[AFQMC] sellaite (MgF2), at the r2SCAN geometry (remark: in a supercell of 12 atoms, carried to the infinite crystal by the RPA): mean atomic volume = 10.9 Å³/atom [lab value: volume 10.73 Å³/atom (diffraction)]
[an optimally tuned hybrid with spin-orbit coupling] α-NaSbS2, at the r2SCAN geometry: calculated Eg^dir = 1.77 eV [lab value: NaSbS2 (alloy, Fm-3m): smallest direct gap 2.0 eV (film, optical absorption)]